Computed values

| Formula | Symmetry | System | Method | Volume per atom [Å3/atom] | experiment |
|---|---|---|---|---|---|
| Hf$_2$Cu$_2$AlSiAs$_2$ | P$\bar{4}$m2, tetragonal | - | r2SCAN | 16.1 | - |
| Sn | Cmcm | -3% biaxial strain in the (001) plane | r2SCAN | 36.7 | unstrained Sn (I41/amd): volume = 27.06 Å³/atom (298 K, diffraction) |
| Zr$_3$Ni$_4$Si$_3$Ge | Imm2, orthorhombic | biaxially strained by -2% in the (001) plane | MACE-MPA-0 (machine-learned potential) | 14.3 | - |
| YbCo$_2$Ga$_2$ | I4/mmm, tetragonal | biaxially strained by -3% in the (001) plane | LDA | 14.8 | - |
| AgCuInGaSe$_4$ | I$\bar{4}$, tetragonal | - | PBEsol | 24.3 | - |
| Cd2Hg3Se5 | I-4m2 | - | PBEsol | 28.7 | - |
| InB$_3$NP$_3$ | Pm, monoclinic | at 12 GPa | r2SCAN | 11.6 | - |
| TaNbC$_2$ | P$\bar{6}$m2, hexagonal | - | PET-OMAD-S (machine-learned potential) | 10.9 | - |